crystal & symmetry & system & experiment & functional & remark & result \\
\hline
AlB7N8 & P3m1, No. 156 & (0001)-plane biaxial strain: -0.5% & - & GFN1-xTB (tight binding) & - & atomic volume 6 Å³/atom \\
Ga2S2Se & I4_1md, No. 109 & - & - & DFT (PBEsol) & - & theoretical Eg 2.3 eV \\
B20 cobalt monosilicide & P2_13, No. 198 & uniaxial [111] strain of +3% & - & HISS & - & atomic volume 10 Å³/atom \\
CoGe2 (cobalt digermanide) & Fm-3m, No. 225 & - & - & DFT (r2SCAN) & - & DOS near EF (about ±0.2 eV) 0.437 states/eV per atom; average vF 6.250 10⁵ m/s; orientationally averaged unscreened plasma frequency 5.718 eV; (ρλ)_avg over directions 10.09 10⁻¹⁶ Ω m²; energy per atom referenced to the I4/mcm structure -68.02 meV/atom \\
GeO2 & Pna21 & - & GeO2 (rutile-type, P42/mnm): highest zone-centre phonon = 873 cm⁻¹ (300 K, micro-Raman spectroscopy) & DFT (r2SCAN) & without LO-TO splitting & highest-frequency Γ mode without LO–TO splitting 945 cm-1 \\
Ti3VGa2N2 & P3m1 & - & - & MACE-MPA-0 (machine-learned potential) & - & G_VRH 88.28 GPa; modulus of elasticity (Hill average) 220.8 GPa; C11 255.6 GPa; C12 72.51 GPa; C13 101.1 GPa; C33 270.5 GPa \\
Sb2GaP3 & R3, No. 146 & - & - & hybrid DFT (HSE06) & - & minimum optical phonon frequency ω_min at the Γ point (imaginary modes negative) -122.3 cm-1 \\
Sr2SnO4 (strontium orthostannate) & Cmce, No. 64 & (100) plane strained biaxially by -3%, remaining dimensions unchanged & - & DFT (r2SCAN) & without LO-TO splitting & highest-frequency Γ mode without LO–TO splitting 832 cm-1 \\
Al3GaN2As2 & Cm, No. 8 & - & - & HSEsol & - & atomic volume 15 Å³/atom \\
AlBP2 & P-4m2, No. 115 & uniaxially strained by -1.5% along [110], zero transverse strain & - & PBEsol+D3(BJ) & - & energy relative to the unstrained structure 1.959 meV/atom; uniaxial stress σ (positive in tension) -2.660 GPa \\
SnPd2Y & Fm-3m, No. 225 & at a pressure of 5 GPa & SnPd2Y (Fm-3m) at ambient pressure: volume = 18.96 Å³/atom (diffraction) & hybrid DFT (HSE06) & - & atomic volume 19 Å³/atom \\
Ag3Fr2Cl5 & C2/m, No. 12 & - & - & hybrid DFT (HSE06) & - & atomic volume 32 Å³/atom \\
PdRuF6 & R-3 & - & - & DFT (PBEsol) & - & formation energy from the elements -1.5 eV per atom \\
Hg2Cd2SeTe3 & P3m1, No. 156 & - & - & vdW-DF3-opt1 & - & formation energy from the elements -0.3 eV per atom \\
In3Al3Co4Mn2 & I4/mmm, No. 139 & - & - & hybrid DFT (HSE06) & doubtful & atomic volume 15 Å³/atom \\
Pt2Nb & Immm, No. 71 & (001) plane strained biaxially by +1.6%, remaining dimensions unchanged & - & rVV10 & - & theoretical Eg 0.0 eV \\
W10AgAu & C2/m & - & - & DFT (PBEsol) & - & minimum optical phonon frequency ω_min at the Γ point (imaginary modes negative) 26.49 cm-1 \\
Sr2CaAu & Amm2 & - & - & PET-OMat-S (machine-learned potential) & - & G_VRH 9.88 GPa; modulus of elasticity (Hill average) 25.44 GPa; isotropic Poisson ratio (VRH) 0.287; polycrystalline longitudinal sound velocity 2.797 km/s; transverse elastic wave velocity in the polycrystal 1.529 km/s; Debye characteristic temperature from elastic data 147.8 K \\
AlAgSiO4 & I-4, No. 82 & - & - & MACE-MPA-0 (machine-learned potential) & - & G_VRH 31.07 GPa; modulus of elasticity (Hill average) 80.87 GPa; C11 112.0 GPa; C12 34.59 GPa; C13 55.24 GPa; C33 97.55 GPa \\
MgCa2Te3 & P-3m1, No. 164 & - & - & DFT (PBEsol) & - & theoretical smallest valence-to-conduction band gap at the same k-point 2.374 eV \\
CuInSiS4 & I-4 & on the lattice of CuInSiSe4 & - & DFT (PBEsol) & - & minimum optical phonon frequency ω_min at the Γ point (imaginary modes negative) 77.55 cm-1 \\
BiSc6As2Se3 & C2/m, No. 12 & - & - & DFT (PBEsol) & - & bulk modulus B 86 GPa \\
VMoSi2 & P2/m, No. 10 & - & - & DFT (r2SCAN) & - & atomic volume 14 Å³/atom \\
Lu2RbCsO4 & P-6m2, No. 187 & - & - & AM05 & - & atomic volume 17 Å³/atom \\
ordered AlP0.8Sb0.2 & I-4m2, No. 119 & - & - & DFT (r2SCAN) & - & mass density 2.857 g/cm³; average nearest-neighbor distance 2.413 Å; cell length a 3.971 Å; c lattice constant 28.05 Å; mean distance d_avg of the 4 nearest atoms from the Al site 2.433 Å \\
Pt3YGe & P4mm, No. 99 & - & - & DFT (PBEsol) & - & C33 208.5 GPa; C44 33.20 GPa; orientationally averaged unscreened plasma frequency 4.700 eV; ab-plane unscreened plasma frequency 4.321 eV; ωp ∥ c 5.378 eV; (ρλ)_avg over directions 14.11 10⁻¹⁶ Ω m² \\
AlPbAgTe3 & Cm, No. 8 & - & - & PET-OMat-S+D3(BJ) (machine-learned potential) & - & formation energy from the elements -0.2 eV per atom \\
PtHfSSe3 & P3m1, No. 156 & at a pressure of 3 GPa & - & rVV10 & - & DOS near EF (about ±0.2 eV) 0.144 states/eV per atom \\
CaIrO3-type magnesium metagermanate & - & (100)-plane biaxial strain: -0.5% & unstrained MgGeO3 (Pbca): static permittivity = 6.8 (polycrystal, microwave dielectric measurement) & DFT (r2SCAN) & - & εs 19 \\
NbHfGe2 & R-3m, No. 166 & - & - & DFT (PBEsol) & - & formation energy from the elements -0.4 eV per atom \\
InFrTe2 & P6_3/mmc, No. 194 & using the FrLuTe2 cell parameters & - & DFT (r2SCAN) & - & theoretical Eg 0.8 eV \\
Cd3SnS2Se2 & Cmmm & on the lattice of Pb3SnS2Se2 & - & r2SCAN+SOC & - & DOS near EF (about ±0.2 eV) 0.127 states/eV per atom \\